Simulation summary

Ge1 Mg31 P32 Ru32 (Cm, monoclinic) by DFT-r2SCAN → density 5.99 g cm⁻³, energy above the lowest-energy combination of other phases 15 meV per atom, energy of cohesion 4.50 eV/atom, electronic density of states at the Fermi level N(E_F) 0.39 per eV per atom
Cu1 Sc1 Te2 (C2/m, monoclinic) by r2SCAN+rVV10 → mean atomic volume 25.0 Å3/atom
α-barium aluminum pentafluoride by DFT-r2SCAN → hole polaron level above the VBM 4.56 eV, energy gain upon hole self-trapping 1.844 eV
Mg1 Ru2 W1 (Fm-3m, cubic) by DFT-r2SCAN → heat of formation -0.18 eV/atom
Ni3(AsO4)2 (Cmce) by r2SCAN+U → equilibrium crystal shape (ECS) elongation 1.016, flatness of the equilibrium crystal shape 1.06, percentage of total facet area from the dominant form in the equilibrium morphology 29 %, area-averaged γ of the equilibrium crystal shape (ECS) 1.19 J m-2, formation energy ΔE_f for a 5 nm crystallite -1.317 eV/atom, equilibrium crystal shape (ECS) sphericity Ψ 0.96
La3 Ni4 P4(001) surface (Immm, orthorhombic), spin polarisation off by DFT-r2SCAN → vacuum work function 2.16 eV
In2 Nb1 S6 Ta2 (R32, rhombohedral) by r2SCAN+rVV10 → magnetic moment 0.00 μ_B/atom
Pd3 Sc5 (P6_3/mcm, hexagonal), H at an interstitial site by DFT-r2SCAN → H binding energy (one added atom) 0.84 eV, relaxation volume of one H interstitial -0.6 Å3, M_tot(host cell + one H atom) − M_tot(host cell) 0.00 μ_B
Sb2Se2S (R-3m) by the study of doping limits (r2SCAN+rVV10, against HSE06's band edges) → n-type doping limit below the CBM 0.14 eV, p-type dopability limit above the valence band edge -0.20 eV
Ag1 Li1 O1(110) surface (I4/mmm, tetragonal) by HSE06, as a correction to r2SCAN+rVV10 → ionization energy (HSE06) 4.88 eV, HSE06 electron affinity 2.46 eV
Mg1 O4 V2 (I4_1/a, tetragonal) by r2SCAN+U → mean atomic volume 10.7 Å3/atom [expt.: Mg1 O4 V2 (Fd-3m): volume 10.66 Å³/atom (diffraction)]
Al1 Pt4 Si3 Y2(112) surface (P-4m2, tetragonal) by DFT-r2SCAN (remark: on (112), S next to Y, H to Pt and Y) → H2S dissociation barrier relative to the adsorbed molecule at the r2SCAN level 0.09 eV, r2SCAN TS energy for H2S dissociation relative to the gas-phase molecule and clean surface -0.64 eV